- Sc₄SnO₈ (space group C2/m), neutral vacant O site (next to 2 Sc and 1 Sn), 26-atom cell: HSE calculated widest gap in the density of states around EF 3.382 eV, calculated ε(lowest unoccupied) − ε(highest occupied) 3.382 eV
- FeCoB₂ (space group Amm2), (0 1 0) face, 4.3 Å film: GGA-PBE electron work function 4.68 eV
- In₂S₃ (space group R3̄): PET-OMAD-S+D3(BJ) (machine-learned potential) atomic volume 22.0 Å3/atom [lab value: In2S3 (R-3c): volume = 21.83 Å³/atom (diffraction)]
- hexagonal La₂O₃ (space group P3̄m1), neutral vacant O site (6-fold site), under +1.5% of biaxial strain in the (0001) plane, 30-atom cell, La-rich: GGA-PBEsol formation energy E_f 0.49 eV